SrMgAsO4F (space group C2/c) | SevenNet-l3i5 (machine-learned potential) | volume: 13.6 Å³ per atom
CdHgS2 (space group P3m1) | LDA | volume: 24.2 Å³ per atom
PbSnSSe (space group R3m), +1.6% biaxial strain in the (0001) plane | PBEsol | energy difference ΔE with respect to the unstrained lattice: 3.198 meV per atom | half-trace of the in-plane stress tensor (compression negative): 1.219 GPa
TiMoRh3Co3 (space group P-4m2) | BLYP | volume: 13.6 Å³ per atom
Rb2CdBr4 (space group I4/mmm) | PBEsol | hole conductivity effective mass (directional harmonic mean): 0.655 m_e | Hill shear modulus: 6.71 GPa | Young's modulus E in the Hill approximation: 17.91 GPa | C11: 35.40 GPa | C12: 6.46 GPa
GaAlPSb (space group I212121) | HLE17 | m_e*: 0.12 m_e
ordered CaS0.5Te0.5 (space group R3m) | PBEsol | C11: 38.79 GPa | C12: 27.61 GPa | C13: 26.36 GPa | C33: 51.71 GPa | C44: -0.09 GPa
LiIn4F5 (space group I4/m) | PBEsol | volume: 16.3 Å³ per atom
Al5P2As2Bi (space group R3m), -1% biaxial strain in the (0001) plane | PBEsol | volume: 23.0 Å³ per atom
ordered SrTe0.75S0.25 (space group Pm-3m) | PET-OMat-S+D3(BJ) (machine-learned potential) | bulk modulus K: 38 GPa
Sc2CuAg (space group P4/mmm) | r2SCAN | volume: 18.4 Å³ per atom
VSiSb (space group P4/nmm) | PBEsol (remark: doubtful) | phonon contribution to the basal-plane electrical resistivity at 300 K: 20.16 micro-ohm cm | phonon-limited electrical resistivity ρ_c at 300 K: 24.45 micro-ohm cm | electron-phonon coupling parameter: 0.071 | electronic mean free path ℓ at 300 K: 21.44 nm
Ba2IrNi (space group R3m) | rVV10 | formation energy from the elements: -0.20 eV atom⁻¹
GaAl3PAs3 (space group Cm), -1.5% biaxial strain in the (010) plane | LDA+SOC | computed energy gap: 1.12 eV
gamma-Si3N4 (space group Fd-3m), +2.4% uniaxial strain along [001] | r2SCAN | volume: 8.4 Å³ per atom; vs experiment: unstrained Si3N4 (P63/m): volume = 10.40 Å³/atom (295 K, diffraction)
BaMg3SnN4 (space group Cm) | DD-r2SCANH | computed energy gap: 2.81 eV